delta-titanium dihydride / PET-OMat-S (machine-learned potential) (remark: doubtful: the cell is unstable against strain in DFT) / elastic constant C11: 107.5 GPa / elastic constant C12: 117.1 GPa / elastic constant C44: 6.04 GPa
potassium scandium oxide KScO2 [I41/amd, tetragonal] / MACE-MPA-0+D3(BJ) (machine-learned potential) / formation energy: -2.7 eV per atom
ordered Zn0.875Mg0.125 [P-6m2, hexagonal] / DFT-PBEsol / density: 6.823 g/cm³ / mean distance to the nearest neighbour: 2.720 Å / lattice constant a: 5.514 Å / lattice constant c: 4.455 Å / mean distance from the Zn site to its 12 nearest neighbours: 2.746 Å
yttrium niobate [P21/c, monoclinic], -1% biaxial strain in the (100) plane / PET-OMAD-S (machine-learned potential) / volume: 13 Å³ per atom [measured: unstrained YNbO4 (C2/c): volume = 12.36 Å³/atom (diffraction)]
C [Fd-3m], -0.5% biaxial strain in the (001) plane / DFT-PBE / computed smallest direct gap: 5.542 eV [measured: unstrained C (diamond, Fd-3m): smallest direct gap = 7.3 eV]
ω-titanium, +0.8% biaxial strain in the (11-20) plane / GFN1-xTB (tight binding) (remark: without LO-TO splitting) / highest zone-center phonon frequency: 280 cm⁻¹
yttrium indium nitride YInN2 [P4/mmm, tetragonal] / PET-MAD-S 1.6 (machine-learned potential) / elastic constant C44: 105.0 GPa
CuNi [R-3m], on the lattice of PdNi / rVV10 / mean Fermi velocity: 2.947 10⁵ m/s / largest spin moment on one atom: 0.194 μB
WNb2CrN4 [P-3m1] / DFT-r2SCAN (remark: not the ground state; doubtful: it includes the strain energy of another functional's geometry) / formation energy: -0.9 eV per atom
ZrMoCS [P-6m2, hexagonal], +0.5% biaxial strain in the (0001) plane / PET-MAD-S 1.6 (machine-learned potential) / volume: 14 Å³ per atom
calcium scandium niobium oxide Ca2ScNbO6 [P4/mmm, tetragonal], at 1.5 GPa / vdW-DF / volume: 13 Å³ per atom
In5P2As2Sb [I-4m2] / PET-OMAD-S+D3(BJ) (machine-learned potential) / formation energy: -0.1 eV per atom
Ba2HfZrO6 [P4/mmm], at 4.5 GPa / vdW-DF / mean electron effective mass: 0.50 electron masses
PdNi6In5 [Imm2], -1% biaxial strain in the (001) plane / SevenNet-l3i5 (machine-learned potential) / volume: 17 Å³ per atom
ordered PbSe0.5S0.5 [P-4m2, tetragonal] / DFT-PBEsol (remark: doubtful: the gap is so narrow that the bands may be inverted) / mean electron effective mass: 0.44 electron masses
lanthanum hexaboride [Pm-3m, cubic], on the lattice of YB6 / DFT-PBE / Poisson's ratio (Hill average): 0.217 / longitudinal speed of sound in a polycrystal: 8.924 km/s / transverse speed of sound in a polycrystal: 5.366 km/s / elastic Debye temperature: 824.9 K [measured: unstrained LaB6 (Pm-3m): Poisson's ratio = 0.2, Debye temperature = 438 K (calorimetric)]
cesium mercury fluoride Cs2HgF4 [I4/mmm, tetragonal] / DFT (LDA) / volume: 21 Å³ per atom
ordered Cd0.25Zn0.75S0.5Te0.5 [Cmm2, orthorhombic], Cmm2 order / PET-MAD-S 1.6 (machine-learned potential) / volume: 25 Å³ per atom
Hf2ZrNb2N5 [I4mm] / DFT (LDA) (remark: doubtful: it includes the strain energy of another functional's geometry) / formation energy: -1.9 eV per atom
magnesium lead zinc sulfide Mg3Pb3Zn2S8 [C2/m, monoclinic] / GLLB-SC / hole mass (harmonic mean over directions): 0.408 m_e
rhenium ruthenium silicide ReRu2Si [Fm-3m, cubic], on the lattice of CrRu2Si / DFT-PBEsol / computed band gap: 0.0 eV
GeTi3O8 [C2/m, monoclinic] / DFT-r2SCAN / volume: 10 Å³ per atom
In4NAs2Sb [Pmm2, orthorhombic] / PET-OMAD-S (machine-learned potential) / formation energy: 0.0 eV per atom
zinc tantalate [C2/m, monoclinic], at 15 GPa / DFT-PBEsol / longest distance from Zn to its first shell of neighbours: 1.862 Å / change in volume: -9.958 %
LaOs3Sn2 [P6/mmm] / DFT-PBE / volume: 20 Å³ per atom
ordered Ge0.75Si0.25 [P3m1, trigonal] / GFN1-xTB (tight binding) / lowest optical phonon at the zone centre (negative if imaginary): 54.67 cm⁻¹
barium chromium oxide BaCr7O12 [Im-3, cubic] / DFT-r2SCAN / largest spin moment on one atom: 3.010 μB
rock-salt zinc(II) oxide, -1% biaxial strain in the (110) plane / DFT-PBE / density: 6.692 g/cm³ / mean distance to the nearest neighbour: 2.147 Å / shortest distance from Zn to its first shell of neighbours: 2.147 Å / longest distance from Zn to its first shell of neighbours: 2.169 Å / strain normal to the (110) plane: 0.939 % [measured: unstrained ZnO (rock salt, Fm-3m): density = 6.91 g/cm³]
ordered In0.25Ga0.75Se0.25S0.75 [P3m1, trigonal] / r²SCAN0 / computed band gap: 3.0 eV
silver cadmium vanadium oxide AgCdVO4 [Pnma, orthorhombic] / DFT-PBE / computed smallest direct gap: 1.948 eV
ordered Hf0.2Ti0.8Se2 [P-3m1, trigonal], at 1.5 GPa / PBE+D3(BJ) / density of states within about 0.4 eV of the Fermi level: 0.297 states/eV per atom
Zr4C3N [R-3m, rhombohedral], +1.6% biaxial strain in the (10-10) plane, other dimensions held / AM05 / computed band gap: 0.0 eV